DFT results

Cd3Se2Te in Cmc2_1, [100] axis strained uniaxially by -3.6% / HSE06@PBE / computed minimum vertical band gap 1.324 eV
GeGaSbTe4, 2D slab / PBEsol / D(E) averaged from about 0.2 eV below to about 0.2 eV above EF 0.323 states/eV per atom
SnSi2 in I-4m2, +1.6% biaxial strain parallel to (110) / LDA / lowest zone-center optical phonon frequency (negative if imaginary) 69.36 cm⁻¹
NaCu3O2 in R-3m, using the InCu3O2 cell parameters / PBE / computed band gap 1.50 eV
Cs2RbTaSe8 in I-42m / LDA / elastic constant C13 10.00 GPa / elastic constant C33 46.62 GPa / elastic constant C44 5.50 GPa
WMo2 in P-3m1, +1.2% uniaxial strain along [0001] / PBEsol / V/N 15.5 Å³ per atom
zinc-blende GaAs in F-43m / PBEsol / polycrystalline shear modulus in the Voigt-Reuss-Hill approximation 42.47 GPa / polycrystalline Young's modulus (Hill) 105.0 GPa / elastic constant C11 105.5 GPa / elastic constant C12 46.89 GPa / elastic constant C44 54.47 GPa [expt.: shear modulus = 46.6 GPa, Young's modulus = 119 GPa (single crystal), C11 = 118.8 GPa (single crystal, 300 K), C12 = 54 GPa, C44 = 59 GPa (cubic, single crystal, 298 K, adiabatic)]
LiCuIn2Se4 in I-4 / PBE / a-axis lattice constant 5.929 Å / c lattice constant 11.90 Å / D_calc 4.892 g/cm^3 / mean NN distance 2.511 Å / shortest bond length from Se to its first coordination sphere 2.449 Å / maximum first-shell Se–neighbour separation r_max 2.647 Å
In2O3 in C2/m / SevenNet-l3i5 (machine-learned potential) / V/N 13.8 Å³ per atom [expt.: In2O3 (R-3c): volume = 12.61 Å³/atom (diffraction)]
Na2CuInP2 in P-4m2 / PET-OMAD-S (machine-learned potential) (remark: without LO-TO splitting) / highest phonon wavenumber at q = 0 (without LO–TO splitting) 296 cm⁻¹
CdMgHg2STe3 in Pmm2 / HSE06 / computed band gap 0.73 eV
CdHg2S3 in Cm / PET-OMAD-S (machine-learned potential) (remark: without LO-TO splitting) / highest phonon wavenumber at q = 0 (without LO–TO splitting) 288 cm⁻¹
ordered AlP0.75As0.25 in I-42m, -0.5% biaxial strain parallel to (001) / PBEsol (remark: without LO-TO splitting) / highest phonon wavenumber at q = 0 (without LO–TO splitting) 432 cm⁻¹
Cu2WS2Se2, sheet / LDA (remark: doubtful) / VBM depth below vacuum 5.78 eV
B2 MgAg in Pm-3m / LDA / D(E) averaged from about 0.2 eV below to about 0.2 eV above EF 0.276 states/eV per atom / mean Fermi speed 12.71 10⁵ m/s
MoSeTe in Imm2, Imm2 order with 65% unlike pairs / HSE06 / computed band gap 1.20 eV